Calculations on Mo2STe3 (P3m1) (-2% biaxial strain in the (0001) plane) with rev-vdW-DF2 (remark: doubtful) yield a hole mass (harmonic mean over directions) of 0.698 m_e and an energy relative to the unstrained cell of 11.13 meV/atom. With GFN1-xTB (tight binding), we obtain for GeSi3 (R3m) (remark: without LO-TO splitting) a highest zone-center phonon of 443 cm-1. When Si0.75Ge0.25 (diamond-type random alloy, Fd-3m) is measured, the highest zone-centre phonon is 502 cm⁻¹ (film, 300 K, Raman scattering). With GFN1-xTB (tight binding), we obtain for wurtzite InN (P63mc) (-1.5% biaxial strain in the (11-20) plane) a lowest optical phonon at the zone centre (negative if imaginary) of 66.35 cm⁻¹. With WC, we obtain for CoSe (P63/mmc) (pressure: 3 GPa) a volume of 14.2 Å³/atom. When CoSe (P63/mmc) at ambient pressure is measured, the volume is 15.12 Å³/atom (diffraction). With HSE06, we obtain for a free-standing 2D crystal of WS2 (under an in-plane biaxial strain of +4%) an electron affinity of 4.56 eV. Calculations on RbCuTe (P4/nmm) (under biaxial strain of +1% in the (001) plane) with HSE06 yield a computed band gap of 1.18 eV. Calculations on Zr2WAlN4 (Cm) with PBEsol yield a volume of 10.9 Å³/atom. With PBE, we obtain for ScTa2Fe (P4/mmm) a magnetic moment of 0.22 μB/atom. With MS2, we obtain for HfTi3Si4 (Pm) (under biaxial strain of -3% in the (001) plane) a density of states within about 0.2 eV of the Fermi level of 0.289 states/eV per atom. Calculations on NaCl-type ScSb with PBE yield a volume of 25.6 Å³/atom. Experimentally, ScSb (Fm-3m) has a volume of 25.05 Å³/atom (diffraction). With PBEsol, we obtain for ThPb3 (Pm-3m) a volume of 28.3 Å³/atom. Measurements on ThPb3 (Pm-3m) find a volume of 28.61 Å³/atom (diffraction). Calculations on InAl2P3 (I-4m2) with GFN1-xTB (tight binding) yield an elastic constant C44 of 39.92 GPa, a Poisson's ratio (Hill average) of 0.306, a Vickers hardness (empirical estimate) of 4.728 GPa, a longitudinal speed of sound in a polycrystal of 5.977 km/s, a transverse speed of sound in a polycrystal of 3.159 km/s and an elastic Debye temperature of 369.3 K. Calculations on MgBiVO5 (P21/c) (+1.6% biaxial strain in the (001) plane) with PBEsol yield a computed smallest direct gap of 3.088 eV. Calculations on WN2 (P63/mmc) with revPBE yield a volume of 9.8 Å³/atom. In the lab, WN2 (R-3m) shows a volume of 13.18 Å³/atom (diffraction). Calculations on HfTi4N5 (I4/m) with rSCAN yield a computed band gap of 0.00 eV. Calculations on Nb2MnRu5C2 (P4/mbm) with PBE yield a lattice constant a of 9.415 Å and a lattice constant c of 2.896 Å. With HSE06@PBE, we obtain for Mg2CdSn5O8 (Pm) a computed band gap of 0.82 eV. With LDA+U, we obtain for TiSiO4 (Cmmm) (remark: without LO-TO splitting) a highest zone-center phonon of 872 cm-1. With LDA, we obtain for Ga3AlO6 (Cm) (under biaxial strain of +3% in the (001) plane) a computed band gap of 2.36 eV. Experiment gives Al0.5Ga1.5O3 (alloy, monoclinic beta, C2/m) a band gap of 5.15 eV (film, XPS energy loss onset). Calculations on CoPt3AgCd3 (P4mm) with PBE yield a computed band gap of 0.00 eV. With PBE, we obtain for half-Heusler MgAuSn (pressure: 1.5 GPa) a lattice constant a of 6.465 Å, a density of 8.357 g/cm³, a mean distance to the nearest neighbour of 2.799 Å, a shortest distance from Au to its first shell of neighbours of 2.799 Å, a longest distance from Au to its first shell of neighbours of 2.799 Å and a change in volume of -2.062 %. Experimentally, MgAuSn (filled zinc blende type, F-43m) at ambient pressure has a = 6.41 Å. With PBEsol, we obtain for PbSiGe2 (P-4m2) a density of 6.105 g/cm³, a mean distance to the nearest neighbour of 2.511 Å, a lattice constant a of 4.153 Å, a lattice constant c of 6.002 Å and a mean distance from the Pb site to its 4 nearest neighbours of 2.676 Å. Calculations on LaIrGe3 (I4mm) (pressure: 4 GPa) with r2SCAN yield a volume of 19.3 Å³/atom. Calculations on Sn3Sb4 (I-43d) (pressure: 3 GPa) with PBEsol yield a computed band gap of 0.00 eV.